crystal, symmetry, system, functional, remark, result, lab value
Ir3Si, I4/mcm, -, DFT-PBEsol, -, volume per atom 14 Å³ per atom, -
Hf3 Sb2, "R-3m, rhombohedral", -, DFT-PBEsol, -, heat of formation -0.4 eV atom⁻¹, -
Ga2 S1 Te1, "P-6m2, hexagonal", P3m1 order with 0% unlike pairs, r²SCAN+D3(BJ), -, heat of formation -0.5 eV atom⁻¹, -
Bi2 Mg1 Si1, "P4/mmm, tetragonal", -, PET-OMat-S (machine-learned potential), -, Hill shear modulus 9.15 GPa; polycrystalline Young's modulus (Hill) 25.91 GPa; single-crystal elastic constant C11 63.81 GPa; single-crystal elastic constant C12 47.94 GPa; single-crystal elastic constant C13 43.18 GPa; single-crystal elastic constant C33 66.31 GPa, -
Al5 As8 Ga3, "P1, triclinic", -, DFT-r2SCAN, -, calculated E_g (direct) 1.774 eV, -
Ni1 Si4 Ta2 Ti1, "Pmm2, orthorhombic", -, DFT-r2SCAN, doubtful: it relaxed to a cell whose proportions differ from the given one's by over 8%, volume per atom 14 Å³ per atom, -
In1 Nb1 O4, "P2/c, monoclinic", -, r²SCAN+rVV10, -, volume per atom 12 Å³ per atom, volume 11.96 Å³/atom (diffraction)
P1 Sb1 Zn1, "R3m, rhombohedral", on the lattice of HgSbP, DFT-PBEsol, -, avg. NN distance r_NN 2.725 Å; average nearest-neighbor distance at the 13-coordinate Zn site 3.422 Å, -
L21 GdAg2In, -, +2.25% shear strain between [110] and [001], DFT-PBEsol, -, calculated bandgap 0.0 eV, -
TiNi5, C2/m, -, optB86b-vdW, doubtful: it includes the strain energy of another functional's geometry, heat of formation -0.3 eV atom⁻¹, -
Co1 Fe1 Ni1 Pd1, "P2/m, monoclinic", -, DFT-PBEsol, -, volume per atom 12 Å³ per atom, -
As1 Au1 Hf4 O2, "P-6m2, hexagonal", -, DFT-PBEsol, -, N(E) within ~0.2 eV of E_F 0.473 states/eV per atom, -
Al4 Hf1 Ru5, "P4/mmm, tetragonal", at 5 GPa, MS-PBEl, -, N(E) within ~0.2 eV of E_F 0.738 states/eV per atom, -
Tl2YBiS4, P-1, -, DFT-PBEsol, -, calculated bandgap 0.0 eV, -
α-Co, "P6_3/mmc, hexagonal", -, DFT-PBEsol, -, frequency of the lowest Γ-point optical mode (negative values denote imaginary frequencies) 164.1 cm⁻¹, -
Br6 Nb1 V1, "Fm-3m, cubic", -, MS0, -, calculated bandgap 0.0 eV, -
Ag2 Ga1 In1 S4, "I-42m, tetragonal", -, DFT-r2SCAN, -, calculated E_g (direct) 0.855 eV, -
HfFe4Co, F-43m, -, optB88-vdW, -, calculated bandgap 0.0 eV, -
Na2 Si1 Te4 Zn1, "I-4, tetragonal", -, DFT-PBEsol, doubtful: it relaxed to a cell whose proportions differ from the given one's by over 8%, electron effective mass 1.42 m0, -
Pb3CdTe4, R-3m, -, PET-OMAD-S (machine-learned potential), without LO-TO splitting, highest Γ-point phonon frequency 118 cm⁻¹, -
A15 Nb3Al, -, at 4.5 GPa, r²SCAN+SOC, -, volume per atom 17 Å³ per atom, -
Rh4 Sc2 Sn1 Zn1, "R-3m, rhombohedral", -, rev-vdW-DF2, doubtful: it includes the strain energy of another functional's geometry, heat of formation -0.8 eV atom⁻¹, -
Lu1 N2 Y1, "P-3m1, trigonal", at 16 GPa, DFT-r2SCAN, -, calculated bandgap 0.2 eV, -
Ge2 Pb3 Sn5, "R3m, rhombohedral", -, DFT-r2SCAN, -, heat of formation 0.2 eV atom⁻¹, -